Computed values

Formula	Symmetry	Theory	Result	measured
PbHfO3	#55	r2SCAN0	static k value 94.3	static permittivity 90 (powder)
Cs2AgInCl6 double perovskite	Fm-3m	HSE06+D3	average volume per atom 28.2 A^3/atom	volume 28.68 Å³/atom (213 K, diffraction)